Computed values

crystal, symmetry, functional, result, experimental value
Ba₄N₂HBr, "R3̄m, no. 166", r2SCAN+D3(BJ)-ATM, calculated Eg 1.3 eV, -
columbium, "Cccm, no. 66", SOGGA, cell volume per atom 18 Å³ per atom, Nb (Im-3m): volume 18.56 Å³/atom (diffraction)
CsNaHgS₂, "I4̄m2, no. 119", PBEsol0, calculated smallest direct gap 2.444 eV, -
MoPt2-type VPt₂, "Immm, no. 71", PBEsol, formation energy -0.6 eV atom⁻¹, formation enthalpy -111.6 kJ/mol (direct synthesis calorimetry at 1473 K)